First-principles data

According to PBE+D3(BJ), a neutral selenium-site vacancy (next to 3 Ti) in SnTiSe4 (space group P-3m1) (24-atom cell) has an electronic density of states near the Fermi level (within about 0.4 eV) of 0.390 states/eV per atom. At the PBE+D3(BJ) level, a neutral lithium interstitial defect in chloromagnesite (magnesium chloride) (36-atom cell, Mg-rich) shows an E_f of 1.5 eV. According to WC, substitutional indium on the germanium site in GeCS4 (space group I-4) (1 in 5) (remark: doubtful: it includes the strain energy of another functional's geometry) has a substitution energy of 0.5 eV. At the GGA-PBEsol level, In4AgNi3Co3Pd (space group Pm) shows an electronic density of states near the Fermi level (within about 0.4 eV) of 0.996 states/eV per atom, a spin polarisation near the Fermi level of -40.46 % and a largest atomic spin magnetic moment of 1.486 μ_B. At the GGA-PBE level, SiC7 (space group P-43m) shows a volume per atom of 7 Å³/atom. At the HSE06@PBE level, the (100) face of ordered Ge0.8Si0.2 (space group C2/m) (17.4 Å film, hydrogen-capped) shows a computed Eg^dir of 1.419 eV. As measured, Ge0.8Si0.2 (hexagonal (lonsdaleite, 2H) random alloy, P63/mmc) has a band gap of 0.57 eV (nanostructure, 4 K, photoluminescence). According to GGA-PBEsol, In2AlB3N6 (space group Cm) has an average bond length from Al to its 4 closest atoms of 1.869 Å and an average bond length from In to its 4 closest atoms of 2.111 Å. According to BLYP, substitutional silicon on the phosphorus site in gallium phosphide (1 in 16) has a computed largest Eg near the Fermi energy of 1.524 eV and a computed highest occupied to lowest unoccupied eigenvalue gap of 0.000 eV. Experiment gives undoped GaP (F-43m) a band gap of 2.26 eV (approximate). At the HSE06@PBE level, the (010) face of Ga3P2As (space group Imm2) (17.5 Å film) shows a computed band-gap energy of 1.5 eV. According to GGA-PBEsol, lithium orthothioborate (space group Pnma) has a computed largest Eg near the Fermi energy of 2.932 eV and a computed highest occupied to lowest unoccupied eigenvalue gap of 2.932 eV. According to SevenNet-l3i5 (machine-learned potential), a neutral O vacancy (next to 2 Hf and 1 Zr) in HfZrO4 (space group Cmmm) (24-atom cell, from the pure elements) has an E_f of 6.9 eV. At the r²SCAN level, Ga4B2Sb5P (space group P1) (remark: doubtful: the gap is so narrow that the bands may be inverted) shows an electron band mass of 0.30 mₑ.